{"formula": "Bi2STeCl2", "sg": "P3m1", "case": "+1% uniaxial strain along [0001]", "xc": "DFT (LDA)", "strain energy per atom [meV per atom]": 0.112, "uniaxial normal stress (compression negative) [GPa]": 0.195}
{"formula": "TiSiO4", "sg": "I4_1/a, no. 88", "xc": "HISS", "calculated band-gap energy [eV]": 4.96}
{"formula": "Cd4ZnSe2Te3", "sg": "Imm2, no. 44", "xc": "DFT-r2SCAN", "remark": "without LO-TO splitting", "maximum zone-center phonon frequency (no LO-TO splitting) [cm⁻¹]": 187}
{"formula": "Li2ZnSiS4", "sg": "Pmn2_1, no. 31", "xc": "DFT-HSE06", "calculated smallest direct gap [eV]": 4.104}
{"formula": "Hg2ZnSeTe2", "sg": "Imm2, no. 44", "case": "-2.4% uniaxial strain along [100]", "xc": "Stillinger-Weber (force field)", "cell volume per atom [A^3/atom]": 29.6}
{"formula": "SrAuAs", "sg": "P6_3mc, no. 186", "case": "on the lattice of CaAuAs", "xc": "DFT-PBEsol", "average nearest-neighbor distance [Å]": 2.754, "⟨dNN⟩ (Sr site, 12-fold coordination) [Å]": 3.199}
{"formula": "TaIrCoAl", "sg": "R3m", "case": "-3% biaxial strain in the (110) plane", "xc": "DFT-r2SCAN", "lattice strain Δd/d0 of the (110) planes [%]": 2.413}
{"formula": "YSO", "sg": "Cmce, no. 64", "xc": "DFT-HSE06", "formation enthalpy [eV per atom]": -2.80}
{"formula": "KZrF5", "sg": "Immm, no. 71", "xc": "DFT-PBEsol", "remark": "doubtful", "electron effective mass [m0]": 2.70}
{"formula": "ZrTi2O", "sg": "Imma, no. 74", "xc": "DFT-r2SCAN", "calculated band-gap energy [eV]": 0.00}
{"formula": "BaCu3O4", "sg": "Cmmm, no. 65", "xc": "DFT-PBEsol", "cell volume per atom [A^3/atom]": 14.7, "expt.": "volume = 14.80 Å³/atom (diffraction)"}
{"formula": "KLiZnTe2", "sg": "I-4m2, no. 119", "xc": "SOGGA", "remark": "without LO-TO splitting", "maximum zone-center phonon frequency (no LO-TO splitting) [cm⁻¹]": 353}
{"formula": "ScNbO4", "sg": "C2/m, no. 12", "xc": "DFT-PBEsol", "remark": "without LO-TO splitting", "maximum zone-center phonon frequency (no LO-TO splitting) [cm⁻¹]": 850}
{"formula": "Cu2SiS3", "sg": "Cmc21", "case": "-1% biaxial strain in the (001) plane", "xc": "DFT-HSE06", "calculated smallest direct gap [eV]": 2.657, "strain energy per atom [meV per atom]": 1.770, "mean in-plane normal stress in the tension-positive convention [GPa]": -1.614, "expt.": "unstrained Cu2SiS3 (Cc): band gap = 2.56 eV (powder)"}
{"formula": "2H-InAs", "case": "-1% uniaxial strain along [11-20]", "xc": "DFT-r2SCAN", "remark": "without LO-TO splitting", "maximum zone-center phonon frequency (no LO-TO splitting) [cm⁻¹]": 214, "expt.": "InAs (P63mc): highest zone-centre phonon = 217.2 cm⁻¹ (nanostructure, 78 K, Raman scattering)"}
{"formula": "zinc-blende AlAs", "xc": "PET-OMat-S (machine-learned potential)", "cell volume per atom [A^3/atom]": 23.6, "expt.": "volume = 22.67 Å³/atom (diffraction)"}
{"formula": "HfVGe", "sg": "P4/nmm", "xc": "DFT-r2SCAN", "formation enthalpy [eV per atom]": -0.69}
{"formula": "LaPtNiGa", "sg": "R3m", "xc": "PET-OMat-S (machine-learned potential)", "formation enthalpy [eV per atom]": -0.77}
{"formula": "FeNi5", "sg": "P-6m2, no. 187", "xc": "DFT-r2SCAN", "formation enthalpy [eV per atom]": 0.01}
{"formula": "TiCu2Ga", "sg": "Fm-3m, no. 225", "xc": "DFT-r2SCAN", "λ": 0.322, "300 K electron mean free path [nm]": 6.496}
{"formula": "Sc2S", "sg": "P-3m1, no. 164", "xc": "M06-SX", "N(E) within ~0.2 eV of EF [states/eV per atom]": 0.658}
{"formula": "Ti4LiAg", "sg": "P4/mmm, no. 123", "xc": "HISS", "N(E) within ~0.2 eV of EF [states/eV per atom]": 0.366}
{"formula": "SrRu2SiP", "sg": "I4mm, no. 107", "xc": "DFT-PBEsol", "bulk modulus B0 [GPa]": 95}
{"formula": "Sr2Pd", "sg": "Fm-3m", "xc": "DFT-PBEsol", "aggregate compressional wave velocity VP [km/s]": 3.107, "speed of sound (shear waves, polycrystal) [km/s]": 1.552, "Debye temperature from elastic constants [K]": 161.3}